Computed values

Y2Hf3C4P in R3m, on the lattice of Sc2Hf3C4P | PBE | density of states within about 0.2 eV of the Fermi level 0.277 states/eV per atom
monoclinic sodium ferrite in C2/m, No. 12, -1% uniaxial strain along [001] | r2SCAN | net moment 0.00 μB per atom [experiment: unstrained NaFeO2 (R-3m): saturation moment per atom 1.25 μB (in a saturating field, pulsed-field magnetization to 25 T)]
ScBiO2Te in I4mm, -1% biaxial strain in the (110) plane | PET-OMAD-S (machine-learned potential) | lowest optical phonon at the zone centre (negative if imaginary) 73.08 cm⁻¹
D88 pentamolybdenum trisilicide, -3% uniaxial strain along [0001], other dimensions held | r2SCAN | mean distance to the nearest neighbour 2.491 Å | shortest distance from Mo to its first shell of neighbours 2.446 Å | longest distance from Mo to its first shell of neighbours 3.069 Å
rhombohedral ordered Ge2.5Si0.5N4 in R-3m, No. 166, +2.25% biaxial strain in the (11-20) plane | PBE | mean in-plane stress, positive in tension 11.49 GPa
rhombohedral SbAlP2 in R3m, No. 160 | PET-MAD-S 1.6 (machine-learned potential) | elastic constant C11 103.0 GPa | elastic constant C12 36.50 GPa | elastic constant C13 8.42 GPa | elastic constant C33 40.51 GPa | elastic constant C44 -4.21 GPa
pyrochlore La2Hf2O7 in Fd-3m | PBE (remark: doubtful) | hole mass (harmonic mean over directions) 1.335 m_e
enargite (Cu3AsS4), -0.5% biaxial strain in the (001) plane | PET-OMat-S (machine-learned potential) | volume 18.5 Å³ per atom [experiment: unstrained Cu3AsS4 (Pmn21): volume 18.37 Å³/atom (diffraction)]
orthorhombic W2MoO9 in Cmmm, No. 65, +3.38% shear strain between [010] and [100] | PET-OMAD-S (machine-learned potential) | energy relative to the unstrained cell 7.339 meV/atom | shear stress 4.609 GPa
tetragonal perovskite barium titanate | PBEsol | volume 12.8 Å³ per atom [experiment: volume 12.81 Å³/atom (298 K, diffraction)]
cubic BaZrO3 in Pm-3m | PBEsol | calculated smallest direct gap 3.318 eV [experiment: smallest direct gap 4.89 eV (cubic perovskite, UV-visible transmittance)]
cubic As2Sn2O7 in Fd-3m, No. 227 | PBEsol (remark: doubtful) | mean electron mass 0.39 electron masses
trigonal CoRuCu in P3m1, No. 156 | PBE (remark: doubtful: it includes the strain energy of another functional's geometry) | energy of formation 0.23 eV per atom
W2Nb2Se7Te in Pm | r2SCAN+D3(BJ) | density of states within about 0.4 eV of the Fermi level 0.415 states/eV per atom
orthorhombic Co3Cu3Sn2 in Pmm2, No. 25 | PBE | net moment 0.26 μB per atom
orthorhombic Ag5NiSn2 in Pmmn, No. 59, -1.6% biaxial strain in the (100) plane | PET-OMat-S (machine-learned potential) | volume 18.1 Å³ per atom